{"compound": "Ba3V6O17(O2)", "space_group": "P1", "method": "r2SCAN meta-GGA", "volume [Å³/atom]": 15.3}
{"compound": "NaCaHO", "space_group": "Pm", "method": "r2SCAN+rVV10", "volume [Å³/atom]": 13.6}
{"compound": "La4Pd3Cu", "space_group": "Pmm2", "method": "r2SCAN meta-GGA", "volume [Å³/atom]": 25.6}
{"compound": "Ni3MnO4", "space_group": "I4/mmm", "method": "r2SCANh", "volume [Å³/atom]": 9.4}
{"compound": "Li2AgAuO2", "space_group": "Fmmm", "method": "HSEsol", "volume [Å³/atom]": 12.9}
{"compound": "WOsC", "space_group": "P63mc", "method": "r2SCAN meta-GGA", "volume [Å³/atom]": 11.8}
{"compound": "BaSc2Se4", "space_group": "Cmcm", "method": "r2SCAN+rVV10", "volume [Å³/atom]": 25.6}
{"compound": "Nb2MoCN2", "space_group": "Amm2", "method": "r2SCAN meta-GGA", "volume [Å³/atom]": 10.7}
{"compound": "CsLi11Ta2Sb2S16", "space_group": "P-1", "method": "r2SCAN+rVV10", "volume [Å³/atom]": 23.4}
{"compound": "Be2SiC2", "space_group": "P-4m2", "method": "r2SCAN meta-GGA", "volume [Å³/atom]": 8.7}
{"compound": "La2W3O12", "space_group": "Pbcn", "method": "HSE06 hybrid DFT", "volume [Å³/atom]": 24.0}
{"compound": "Na2La14Ge7Te8", "space_group": "C2/m", "method": "r2SCAN meta-GGA", "volume [Å³/atom]": 34.0}
{"compound": "ScBO3", "space_group": "C2/c", "method": "r2SCAN meta-GGA", "volume [Å³/atom]": 10.4, "measured": "ScBO3 (R-3c): volume 9.93 Å³/atom (diffraction)"}
{"compound": "TaRuTe4", "space_group": "C2/m", "method": "r2SCAN meta-GGA", "volume [Å³/atom]": 27.7}
{"compound": "CsAg2I3", "space_group": "Cmcm", "method": "r2SCAN+rVV10", "volume [Å³/atom]": 36.0, "measured": "CsAg2I3 (Pnma): volume 39.52 Å³/atom (diffraction)"}
{"compound": "Cs10Si4Te3", "space_group": "R3m", "method": "r2SCAN meta-GGA", "volume [Å³/atom]": 48.4}
{"compound": "Y6C5", "space_group": "C2/m", "system": "no spin", "method": "r2SCAN+rVV10", "volume [Å³/atom]": 19.3}
{"compound": "BaLa3Zn4", "space_group": "Im-3m", "method": "r2SCAN meta-GGA", "volume [Å³/atom]": 27.9}
{"compound": "K2AgSbTe3", "space_group": "P213", "method": "r2SCAN+rVV10", "volume [Å³/atom]": 36.7}
{"compound": "Li2BaGeTe4", "space_group": "I-42m", "method": "HSE06+D3", "volume [Å³/atom]": 29.7}
{"compound": "CsPrPdO3", "space_group": "C2/m", "method": "HSE06 hybrid DFT", "volume [Å³/atom]": 17.8}
{"compound": "Ta2Si2N5", "space_group": "P63/mmc", "method": "r2SCAN meta-GGA", "volume [Å³/atom]": 10.8}
{"compound": "Ca6La6AuGa17O6S36", "space_group": "P1", "method": "HSE06 hybrid DFT", "volume [Å³/atom]": 22.0}
{"compound": "BaHgTe", "space_group": "P4/nmm", "method": "r2SCAN+rVV10", "volume [Å³/atom]": 36.9}
{"compound": "Sc4Mg3CdSb4Te4", "space_group": "P4/mmm", "method": "r2SCAN+rVV10", "volume [Å³/atom]": 26.0}
{"compound": "Sr3Y8CrF32", "space_group": "Cm", "method": "r2SCAN0", "volume [Å³/atom]": 13.3}
{"compound": "Sr3GeI2", "space_group": "C2/m", "method": "r2SCAN+rVV10", "volume [Å³/atom]": 37.9}
{"compound": "Li5AlF8", "space_group": "P4332", "method": "r2SCAN meta-GGA", "volume [Å³/atom]": 9.5}
{"compound": "MgCdAs4", "space_group": "P21/c", "method": "r2SCAN meta-GGA", "volume [Å³/atom]": 27.2}
{"compound": "MgPd4", "space_group": "I4/m", "method": "r2SCAN meta-GGA", "volume [Å³/atom]": 15.1}
{"compound": "Ba2LaSc2O6", "space_group": "I4/mmm", "method": "r2SCAN meta-GGA", "volume [Å³/atom]": 16.0}
{"compound": "Zr3Re2Si3C", "space_group": "P63/mcm", "method": "r2SCAN meta-GGA", "volume [Å³/atom]": 14.9}